Q: What does DFT (r2SCAN) give for Nd2InAl in P4/mmm?
A: The V/N is 27.8 Å³ per atom.

Q: What does DFT (PBEsol) give for Ca2SnPbAsP in P4mm (m/n superlattice, m = 1, n = 1)?
A: The V/N is 26.5 Å³ per atom.

Task: estimate the SevenNet-0 (machine-learned potential) result for MnZnMo2O8 in P-1 (m/n superlattice, m = 2, n = 2).
Answer: V/N 11.7 Å³ per atom

Q: What does DFT (r2SCAN) give for SrCaPd4Al2 in P21/m (2 + 2 superlattice)?
A: The V/N is 21.1 Å³ per atom.

Q: What does PET-OMAD-S (machine-learned potential) give for InSn in P-6m2 (m/n superlattice, m = 1, n = 1)?
A: The V/N is 26.0 Å³ per atom.

Experiment gives BaZnO2 (P3121) a volume of 17.00 Å³/atom (diffraction).
Q: What does SevenNet-l3i5 (machine-learned potential) give for BaZnO2 in R-3m?
A: The V/N is 23.2 Å³ per atom.

Q: What does HSEsol give for CsKBa2Sb2 in P-3m1 (1 + 1 superlattice)?
A: The V/N is 39.1 Å³ per atom.

Q: What does MACE-MPA-0 (machine-learned potential) give for ordered Na2Si0.5Ge0.5O3 in Cm (m/n superlattice, m = 2, n = 2)?
A: The V/N is 13.9 Å³ per atom.

Q: What does DFT (r2SCAN) give for Ba2Sr2SbBiO in Cm (m/n superlattice, m = 2, n = 2)?
A: The V/N is 34.5 Å³ per atom.

In experiments on CdS (P63mc), the volume is 25.12 Å³/atom (diffraction).
Task: estimate the PET-OMAD-S (machine-learned potential) result for wurtzite cadmium sulfide in P63mc.
Answer: V/N 24.8 Å³ per atom

Task: estimate the MS-PBEl result for CeZrS4 in P4/nmm (2 + 2 superlattice).
Answer: V/N 22.1 Å³ per atom

Task: estimate the DFT (r2SCAN) result for ordered Mo0.5W0.5Fe3 in C2/m (m/n superlattice, m = 2, n = 2) (remark: doubtful).
Answer: V/N 12.6 Å³ per atom

Measurements on Cu3AsS4 (Pmn21) find a volume of 18.27 Å³/atom (diffraction).
Q: What does DFT (PBEsol) give for Cu3AsS4 in P-43m?
A: The V/N is 18.0 Å³ per atom.

Task: estimate the DFT (r2SCAN) result for ordered SrPt2Sn0.5Ge0.5Si in P-4m2 (m/n superlattice, m = 1, n = 1).
Answer: V/N 19.8 Å³ per atom

Q: What does hybrid DFT (HSE06) give for LiYbAg2SbP in P3m1 (1 + 1 superlattice)?
A: The V/N is 20.4 Å³ per atom.

Task: estimate the DFT (r2SCAN) result for Y2SiGe in Amm2 (3 + 3 superlattice).
Answer: V/N 22.2 Å³ per atom